{"compound": "TlSbTeO6", "space_group": "P312", "system": "+1% biaxial strain in the (0001) plane", "method": "HSEsol", "computed lowest direct bandgap [eV]": 2.918}
{"compound": "Al2As2GaSb", "space_group": "I-4m2, tetragonal", "system": "uniaxially strained by +2.25% along [100]", "method": "SCAN", "computed lowest direct bandgap [eV]": 1.107}
{"compound": "PbSi3Ge4", "space_group": "Pm", "method": "LAK", "computed lowest direct bandgap [eV]": 0.734}
{"compound": "AlAs", "method": "r2SCAN", "computed lowest direct bandgap [eV]": 2.636, "measured": "smallest direct gap = 3.0 eV (298 K)"}
{"compound": "AuLaS2", "space_group": "P21/m, monoclinic", "system": "uniaxially strained by +3.6% along [100], zero transverse strain", "method": "HSE06", "computed lowest direct bandgap [eV]": 2.352}
{"compound": "CsNbOBrCl3", "space_group": "P1", "method": "PBEsol", "computed lowest direct bandgap [eV]": 2.240}
{"compound": "HgSe2Zn", "space_group": "P-4m2, tetragonal", "system": "P = 3 GPa", "method": "PBEsol", "remark": "doubtful: the gap is so narrow that the bands may be crossed or inverted", "computed lowest direct bandgap [eV]": 0.051}
{"compound": "Sr2Ag2AsPO8", "space_group": "Amm2", "system": "+2% uniaxial strain along [010]", "method": "vdW-DF-cx", "computed lowest direct bandgap [eV]": 2.426}
{"compound": "alpha-quartz O2Si", "space_group": "P3221, trigonal", "system": "P = 1.5 GPa", "method": "M06-SX", "computed lowest direct bandgap [eV]": 8.710, "measured": "O2Si (P42/mnm) at ambient pressure: optical gap = 8.75 eV (single crystal, 290 K, optical absorption threshold)"}
{"compound": "Al3PSb2", "space_group": "P3m1, trigonal", "system": "P = 1.5 GPa", "method": "r2SCAN", "computed lowest direct bandgap [eV]": 0.765}
{"compound": "C3N6Y2", "space_group": "C2/m, monoclinic", "system": "(001) biaxial strain, ε = -3%", "method": "HSE06", "computed lowest direct bandgap [eV]": 3.715, "strain energy per atom [meV atom⁻¹]": 12.87, "half-trace of the in-plane stress tensor (compression negative) [GPa]": -5.666}
{"compound": "Cd3SSe4Sn2", "space_group": "Imm2, orthorhombic", "method": "HSE06", "computed lowest direct bandgap [eV]": 2.139}
{"compound": "3R-MoSSe", "space_group": "R3m, rhombohedral", "system": "(0001) biaxial strain, ε = +0.75%", "method": "rev-vdW-DF2", "computed lowest direct bandgap [eV]": 1.524}
{"compound": "Cu2NaTe2Tl", "space_group": "P-3m1, trigonal", "method": "HSE06", "computed lowest direct bandgap [eV]": 1.612}
{"compound": "Ba2Sb2O5", "space_group": "P21/c", "method": "HSE06", "computed lowest direct bandgap [eV]": 2.821}
{"compound": "CrLu2O6", "space_group": "I-42m, tetragonal", "system": "sheared by +4.5% between the [110] and [001] axes", "method": "DSH", "computed lowest direct bandgap [eV]": 5.092}
{"compound": "zinc-blende ILi", "method": "DD-r2SCANH", "computed lowest direct bandgap [eV]": 6.761, "measured": "ILi (Fm-3m): band gap = 6.4 eV"}
{"compound": "CuGa3Sb2Te2", "space_group": "P-4m2", "system": "on the lattice of CuGa3As2Te2", "method": "HSE06", "computed lowest direct bandgap [eV]": 1.195}
{"compound": "PbHg3TeSe3", "space_group": "Cm", "method": "LDA+U", "computed lowest direct bandgap [eV]": 0.791}
{"compound": "MgO", "space_group": "Fm-3m", "method": "HSE06", "computed lowest direct bandgap [eV]": 6.564, "measured": "band gap = 7.83 eV (rock salt)"}
{"compound": "AsBaISr", "space_group": "R3m, rhombohedral", "system": "+1.6% biaxial (11-20) strain at constant perpendicular cell length", "method": "DD-RSH-CAM", "computed lowest direct bandgap [eV]": 2.639}
{"compound": "BaO2", "space_group": "Cmcm, orthorhombic", "system": "uniaxially strained by -3.6% along [010]", "method": "HSE06", "computed lowest direct bandgap [eV]": 4.476}
{"compound": "CuGa3As2Te2", "space_group": "P-4m2", "system": "-0.5% biaxial strain in the (110) plane", "method": "GW (G0W0@r2SCAN)", "computed lowest direct bandgap [eV]": 0.730}
{"compound": "Mg2OS", "space_group": "Cmmm, orthorhombic", "system": "sheared by +3.6% between the [010] and [100] axes", "method": "HSE06", "computed lowest direct bandgap [eV]": 3.326}
{"compound": "Cd5S3SeTe2Zn", "space_group": "Cm, monoclinic", "system": "(010) biaxial strain, ε = -3%", "method": "HSE06", "computed lowest direct bandgap [eV]": 1.600, "strain energy per atom [meV atom⁻¹]": 12.01, "half-trace of the in-plane stress tensor (compression negative) [GPa]": -2.204}
{"compound": "MgZn2S3", "space_group": "Cmc21", "method": "HSE06", "computed lowest direct bandgap [eV]": 3.730}
{"compound": "Mg3O8V2", "space_group": "Cmce, orthorhombic", "system": "(100) biaxial strain, ε = +1.5%", "method": "r2SCAN+rVV10", "computed lowest direct bandgap [eV]": 3.705, "measured": "unstrained Mg3O8V2 (Cmce): optical gap = 3.85 eV (fundamental absorption boundary, optical absorption)"}
{"compound": "MgS4Zn3", "space_group": "Amm2, orthorhombic", "method": "HSE06", "computed lowest direct bandgap [eV]": 3.516, "measured": "Zn0.75Mg0.25S (alloy, P63mc): band gap = 3.95 eV (film, 300 K, optical transmission)"}
{"compound": "Mg3BN3", "space_group": "P4/mmm", "system": "-2.4% uniaxial strain along [110]", "method": "HSE06", "computed lowest direct bandgap [eV]": 1.447}
{"compound": "palmierite-type Ba3Nb2O8", "space_group": "R-3m", "system": "-3% biaxial strain in the (10-10) plane", "method": "DSH", "computed lowest direct bandgap [eV]": 7.746}
{"compound": "O4ScV", "space_group": "P2/c, monoclinic", "system": "P = 3 GPa", "method": "HSEsol", "computed lowest direct bandgap [eV]": 3.541, "measured": "O4ScV (I41/amd) at ambient pressure: optical gap = 3.49 eV (77 K, lowest band of the luminescence excitation spectrum)"}
{"compound": "KNaO6Ta2", "space_group": "Fm-3m, cubic", "method": "B1WC", "computed lowest direct bandgap [eV]": 3.480}